{"formula": "(100)-oriented Ag3Ni2 surface", "sg": "C2/m", "case": "film thickness 3.8 Å", "xc": "DFT-LDA", "vacuum work function [eV]": 4.9}
{"formula": "Ge2InSbTe5", "sg": "P3m1", "case": "As_{Te} center (site 3 of 5), 1/20 substitution", "xc": "r2SCAN meta-GGA", "remark": "doubtful: it includes the strain energy of another functional's geometry", "substitution energy [eV]": 0.4}
{"formula": "Pb2SSe", "sg": "P4mm", "xc": "DFT (PBEsol)", "E_form [eV atom⁻¹]": -0.5}
{"formula": "O7ScSi2Y", "sg": "C2", "case": "neutral V_{Si} center, 33-atom supercell, elemental reference states", "xc": "r2SCAN meta-GGA", "E_f [eV]": 15.8}
{"formula": "Au2O3", "sg": "Fdd2", "case": "(010) surface, 12.8 Å film", "xc": "HSE06@PBE", "remark": "doubtful: the step to a band edge, which was taken from another method's bands, may not hold here", "VBM depth below vacuum [eV]": 7.4}
{"formula": "BaSrCuO3", "sg": "Imm2", "case": "(010) surface, 6.0 Å film", "xc": "DFT (PBEsol)", "mean nearest-neighbour (NN) spacing [angstrom]": 2.128, "film thickness measured between the outermost atomic centers [angstrom]": 3.972, "shortest interatomic contact [angstrom]": 1.878}
{"formula": "CdCl4Mg", "sg": "C2/m", "case": "two-dimensional structure, 1L", "xc": "PBEsol+D3", "electron affinity [eV]": 3.5}
{"formula": "MgO", "sg": "Fm-3m", "case": "(110) surface, 10.4 Å film", "xc": "r2SCAN+D4", "electron affinity [eV]": 2.2, "measured": "MgO (Fm-3m): electron affinity 0.85 eV"}
{"formula": "GaLiMg2", "sg": "Fm-3m", "xc": "PBE+D3(BJ)", "average DOS within approximately ±0.4 eV of the Fermi level [states/eV per atom]": 0.269}
{"formula": "S6Sn2Zr", "sg": "C2/m", "case": "two-dimensional structure, 1L", "xc": "PBE+D3(BJ)", "m_e* [m_0]": 0.65}
{"formula": "chalcopyrite AgGaS2", "sg": "I-42d", "case": "As substituting for S, 1 in 16", "xc": "DFT (PBEsol)", "computed widest gap in the density of states around E_F [eV]": 0.594, "computed occupied-unoccupied gap [eV]": 0.081, "measured": "undoped AgGaS2 (I-42d): band gap 2.64 eV (optical absorption edge)"}
{"formula": "c-BP", "xc": "PBE+D3(BJ)", "remark": "doubtful: it includes the strain energy of another functional's geometry", "E_form [eV atom⁻¹]": -0.5, "measured": "formation enthalpy -115 kJ/mol (give or take 0.024, from β-rhombohedral boron and white phosphorus, at 298 K, by fluorine combustion calorimetry)"}
{"formula": "wurtzite GaP", "sg": "P63mc", "case": "(11-20) surface, 11.6 Å film", "xc": "HSE06@PBE", "computed bandgap energy [eV]": 2.2, "measured": "GaP (P63mc): band gap 2.19 eV (nanostructure, film, 10 K, photoluminescence excitation)"}
{"formula": "Mo2W3", "sg": "Fmmm", "xc": "DFT (PBEsol)", "cell parameter a [angstrom]": 3.145, "cell length b [angstrom]": 4.450, "cell length c [angstrom]": 22.27, "mass density [g/cm3]": 15.84, "mean nearest-neighbour (NN) spacing [angstrom]": 2.724, "shortest interatomic contact [angstrom]": 2.723}
{"formula": "(110)-oriented chalcopyrite As2MgSi surface", "case": "film thickness 10.5 Å", "xc": "r2SCAN meta-GGA", "mean nearest-neighbour (NN) spacing [angstrom]": 2.387, "film thickness measured between the outermost atomic centers [angstrom]": 9.286, "shortest interatomic contact [angstrom]": 2.225}
{"formula": "LiC6", "sg": "P6/mmm", "case": "(10-10) surface, 14.9 Å film", "xc": "r2SCAN meta-GGA", "vacuum work function [eV]": 5.7}
{"formula": "CsCl-type GaRu", "case": "neutral V_{Ga} center, supercell size: 32 atoms, chemical potential limit: Ru-rich", "xc": "r2SCAN meta-GGA", "E_f [eV]": 2.6}
{"formula": "PtSe4Sn", "case": "two-dimensional structure", "xc": "DFT (PBEsol)", "electron affinity [eV]": 4.7}
{"formula": "In2S2Se", "sg": "C2", "case": "(100) surface, 19.8 Å film", "xc": "r2SCAN+D3(BJ)", "VBM depth below vacuum [eV]": 6.2}
{"formula": "Bi2GeSb2SnTe8", "case": "two-dimensional structure", "xc": "PET-MAD-S 1.6 (machine-learned potential)", "E_form [eV atom⁻¹]": -0.2}
{"formula": "Al3As2P", "sg": "Imm2", "xc": "DFT (PBE)", "computed widest gap in the density of states around E_F [eV]": 1.473, "computed occupied-unoccupied gap [eV]": 1.473}
{"formula": "L10 AgAu", "xc": "RPBE", "compression modulus [GPa]": 91}
{"formula": "C3InNb4", "sg": "P6_3/mmc", "case": "Zn_{In} center, 16.7% Zn-doped", "xc": "DFT (PBEsol)", "average DOS within approximately ±0.4 eV of the Fermi level [states/eV per atom]": 0.246}
{"formula": "MnCuZn2", "sg": "P4/mmm", "case": "(110) surface, 7.7 Å film", "xc": "DFT (PBE)", "average DOS within approximately ±0.2 eV of the Fermi level [states/eV per atom]": 0.624, "spin polarization P close to the Fermi level [%]": -34.39, "largest on-site spin moment [μ_B]": 3.473}
{"formula": "GeNi2Zn", "sg": "Fm-3m", "case": "neutral Ni_{Zn} center, 32-atom supercell, elemental reference states", "xc": "DFT (PBEsol)", "E_f [eV]": 0.0}
{"formula": "O2V(R)", "case": "(100) facet, film thickness 11.5 Å", "xc": "DFT-LDA", "magnetic moment per atom [μB per atom]": 0.3}
{"formula": "AgCu5Sn2", "sg": "Pmm2", "case": "Ga substituting for Sn (site 1 of 2), 25% Ga", "xc": "DFT (PBE)", "cell parameter a [angstrom]": 4.365, "cell length b [angstrom]": 5.701, "cell length c [angstrom]": 4.842, "mean distance between the dopant and its 12 nearest neighbours [angstrom]": 2.771, "per-atom volume change ΔV/V_0 [%]": -2.874}
{"formula": "CuLaO4Sr", "sg": "I4mm", "xc": "MS2", "average DOS within approximately ±0.4 eV of the Fermi level [states/eV per atom]": 0.239}
{"formula": "Mg3SSeTe", "sg": "Imm2", "case": "Br_{S} center, 1/5 substitution", "xc": "DFT (PBEsol)", "substitution energy [eV]": 1.5}
{"formula": "AlB2-type B2Sc", "xc": "DFT (PBEsol)", "cell parameter a [angstrom]": 3.125, "cell length c [angstrom]": 3.480, "mass density [g/cm3]": 3.756, "mean nearest-neighbour (NN) spacing [angstrom]": 2.038, "shortest interatomic contact [angstrom]": 1.804, "measured": "a = 3.148 Å (AlB2 type, X-ray powder diffraction), density 3.665 g/cm³ (AlB2 type, calculated from lattice constants, X-ray)"}
{"formula": "As5Bi3", "sg": "R3m", "xc": "DFT (PBEsol)", "average DOS within approximately ±0.4 eV of the Fermi level [states/eV per atom]": 0.214, "alloy formation energy referenced to the R-3m phases of bismuth and arsenic [meV/atom]": 12.39}
{"formula": "AsB3BiSb", "sg": "P3m1", "case": "Si_{As} center, 1/4 substitution", "xc": "PBEsol+D3(BJ)", "remark": "doubtful: it includes the strain energy of another functional's geometry", "substitution energy [eV]": 0.0}